[PBE] low cristobalite (SiO2), (100) surface plane, 12.7 Å thick film: calculated min. direct gap = 2.296 eV; vs experimental value: bulk SiO2 (P42/mnm): optical gap 8.75 eV (single crystal, 290 K, optical absorption threshold)
[PBE+rVV10L] trigonal SnO2 in P-3m1, nanosheet, 2-layer slab: ionisation energy = 8.31 eV; vs experimental value: SnO2 (rutile, P42/mnm): ionisation energy 8.5 eV